Computed values

| Crystal | Symmetry | experiment | Theory | Remark | Result |
|---|---|---|---|---|---|
| monoclinic Cs3CuCl5 (cesium copper chloride) | C2/c, #15 | - | r²SCAN+rVV10 | the magnetic order is undecided | net spin moment 0.11 μB/atom |
| antifluorite beryllium carbide | - | - | r²SCAN | - | bulk modulus B 207 GPa |
| trigonal Li-Al compound Li8Al | P-3m1, #164 | - | GGA-PBE | - | D_calc 0.83 g/cm3; cohesive energy of the solid 1.86 eV atom⁻¹; N(E_F) 0.45 per eV per atom |
| monoclinic V3Se7 (vanadium selenide) | C2/m, #12 | - | GGA-PBE | - | D_calc 5.18 g/cm3; energy relative to competing phases 39 meV atom⁻¹; cohesive energy of the solid 4.06 eV atom⁻¹; N(E_F) 0.57 per eV per atom |
| monoclinic Ra2LaNbO6 (radium lanthanum niobium oxide) | C2/m, #12 | - | HSE | - | formation enthalpy -3.04 eV atom⁻¹ |
| hexagonal Eu-Cu compound EuCu5 | P6/mmm, #191 | ordered moment = 7 μB (single crystal, for Eu, 2 K, saturation magnetisation), saturation moment per atom = 1.167 μB (single crystal, 2 K, saturation magnetisation) | r²SCAN | - | largest atomic magnetic moment 6.73 μ_B; saturation magnetisation μ_0M_s 0.93 T; abs((N_↑ − N_↓)/(N_↑ + N_↓)) at E_F 22 %; E(lowest non-FM order) − E(FM) 15 meV per magnetic atom |
| AgTiVS4 | Imma | - | r²SCAN | - | net spin moment 0.00 μB/atom |
| rhombohedral rubidium hexafluoroniobate | R-3m, #166 | - | GGA-PBE | - | formation enthalpy -3.18 eV atom⁻¹ |